Formula & Symmetry & System & Theory & Remark & Result & expt. \\
\hline
SnBr2 & Pnma & - & revTPSS & - & calculated band-gap energy 2.48 eV & band gap = 3.4 eV (powder, 300 K, diffuse reflectance) \\
Ta₃Os & Pm-3n & uniaxial strain ∥ [110]: -1.5% & mBEEF & - & volume per atom 16.3 Å3/atom & - \\
AgAuZnSiS₄ & I-4 & - & r²SCAN & - & volume per atom 20.5 Å3/atom & - \\
La₂NiP & Pnma & - & PBEsol & - & θ_D from elastic constants 257.6 K & - \\
V₅Ir₄Pd & P4/mmm & - & r²SCAN & - & calculated density 13.63 g/cm3; mean distance to the closest neighbouring atom 2.655 angstrom; a-axis length 2.731 angstrom; unit-cell parameter c 18.46 angstrom; average V-site bond length (12 nearest neighbors) 2.692 angstrom & - \\
ilmenite magnesium metastannate & - & - & PBEsol & - & calculated band-gap energy 2.71 eV & MgSnO3 (phase not stated): optical gap = 3.38 eV (film, direct allowed, spray-deposited from 1:1 Mg:Sn solution, annealed at 500 C, Tauc plot) \\
BaLaFeTaO₆ & I-4 & uniaxial strain ∥ [100]: -0.8% & PBEsol & - & magnetic moment 0.40 Bohr magnetons per atom & - \\
K₂NiBr₄ & I4/mmm & - & AM05 & - & magnetic moment 0.05 Bohr magnetons per atom & - \\
Sr₂Se₃ & P-1 & - & r²SCAN+D3(BJ) & - & volume per atom 29.7 Å3/atom & - \\
MnNi₅Ga₄ & P4/mmm & - & r²SCAN & - & magnetic moment 0.49 Bohr magnetons per atom & - \\
MgIn2SiN4 & I-42m & +0.8% biaxial strain in the (001) plane & MS0 & - & m_e* 0.19 m_0 & - \\
La₃B₂C₂N₂ & C2/m & - & MACE-MPA-0 (machine-learned potential) & - & formation energy -0.83 eV/atom & - \\
BaSn2Te3 & P-3m1 & +1.2% uniaxial strain along [0001] & r²SCAN & - & volume per atom 36.4 Å3/atom & - \\
CoNiPt₂ & P-6m2 & - & r²SCAN & - & DOS within ~0.2 eV of E_F 0.994 states/eV per atom; electron spin polarization in an energy window around E_F -67.06 %; largest atomic spin magnetic moment 2.115 μB & - \\
Mg₄ScAg₅ & P4/mmm & - & PET-OMat-S (machine-learned potential) & - & volume per atom 18.9 Å3/atom & - \\
ordered TiSnS₂.₅Se₁.₅ & P3m1 & 2 GPa & MACE-MPA-0+D3(BJ) (machine-learned potential) & - & volume per atom 20.6 Å3/atom & - \\
Cs2RbCuF6 & Fm-3m & - & r²SCAN & - & largest atomic spin magnetic moment 1.154 μB & - \\
H3PO4 & Cm & at 1 GPa & HSE06+D3 & - & calculated lowest direct bandgap 8.251 eV & - \\
Cd₆S₄SeTe & P3m1 & - & Stillinger-Weber (force field) & - & min. optical phonon freq. at Γ (imag. as negative) 36.28 cm^-1 & - \\
NbW₄Mo₅ & P4/mmm & - & PBEsol & - & volume per atom 15.7 Å3/atom & - \\
NpGa₃ & P4/mmm & uniaxial strain ∥ [110]: +2.25% & r²SCAN & not the ground state & DOS within ~0.4 eV of E_F 0.595 states/eV per atom; largest atomic spin magnetic moment 3.603 μB & unstrained NpGa3 (Pm-3m): ordered moment = 1.56 μB (polycrystal, for Np, 237Np Mössbauer hyperfine field) \\
butter of arsenic (AsCl₃) & R-3 & - & vdW-DF & - & volume per atom 33.3 Å3/atom & - \\
Co₂NiAl₂ & R3m & - & r²SCAN & - & magnetic moment 0.53 Bohr magnetons per atom & - \\
CoPtNiSi6 & P3m1 & - & OFR2 & - & volume per atom 13.7 Å3/atom & - \\